Computed values

When InAgMgTe3 in #8 (at the lattice parameters of MgAgGaTe3) is calculated with PBEsol (remark: without LO-TO splitting), the highest-frequency Γ mode without LO–TO splitting is 283 cm-1. When Hf2NiAl3 in R-3m is calculated with HSE06 (remark: without LO-TO splitting), the highest-frequency Γ mode without LO–TO splitting is 483 cm-1. When Al2PdCuTi2 in #12 is calculated with r²SCAN (remark: without LO-TO splitting), the highest-frequency Γ mode without LO–TO splitting is 486 cm-1. We ran HSE06 on Cs2LiAlCl6 in Fm-3m (remark: without LO-TO splitting) and found that its highest-frequency Γ mode without LO–TO splitting is 330 cm-1. When VMoN in P4/nmm is calculated with r²SCAN (remark: without LO-TO splitting), the highest-frequency Γ mode without LO–TO splitting is 612 cm-1. When SrCd2TeO6 in R-3 is calculated with r²SCAN+D4 (remark: without LO-TO splitting), the highest-frequency Γ mode without LO–TO splitting is 723 cm-1. When ordered W0.5Mo0.5S2 in #187 (uniaxial strain ε = -3% along [11-20]) is calculated with PET-OMAD-S+D3(BJ) (machine-learned potential) (remark: without LO-TO splitting), the highest-frequency Γ mode without LO–TO splitting is 478 cm-1. We ran PET-OMat-S (machine-learned potential) on CuTaHf in #123 (remark: without LO-TO splitting) and found that its highest-frequency Γ mode without LO–TO splitting is 175 cm-1. We ran PBEsol on Ru2YbSi2 in #139 (remark: without LO-TO splitting) and found that its highest-frequency Γ mode without LO–TO splitting is 405 cm-1. We ran PET-MAD-S 1.6 (machine-learned potential) on GaIn5As3PSb2 in #1 (+2.4% biaxial (010) strain at constant perpendicular cell length) (remark: without LO-TO splitting) and found that its highest-frequency Γ mode without LO–TO splitting is 281 cm-1. We ran PBEsol on InAlN2 in P-4m2 (remark: without LO-TO splitting) and found that its highest-frequency Γ mode without LO–TO splitting is 629 cm-1. When Co3Ta in #59 is calculated with MACE-MPA-0 (machine-learned potential) (remark: without LO-TO splitting), the highest-frequency Γ mode without LO–TO splitting is 241 cm-1. When 8H-ZnS in P63mc is calculated with r²SCAN (remark: without LO-TO splitting), the highest-frequency Γ mode without LO–TO splitting is 342 cm-1. When ZnS (F-43m) is measured, the highest zone-centre phonon is 277 cm⁻¹ (Raman scattering at room temperature). We ran PBEsol on Pb7S5SeTe in #160 (remark: without LO-TO splitting) and found that its highest-frequency Γ mode without LO–TO splitting is 226 cm-1. We ran CHGNet 0.3.0 (machine-learned potential) on Ga2In5Sb3As4 in #160 (uniaxial strain ε = -1.2% along [0001]) (remark: without LO-TO splitting) and found that its highest-frequency Γ mode without LO–TO splitting is 169 cm-1. We ran HSE06 on ZrAu2P2 in #164 (remark: without LO-TO splitting) and found that its highest-frequency Γ mode without LO–TO splitting is 300 cm-1.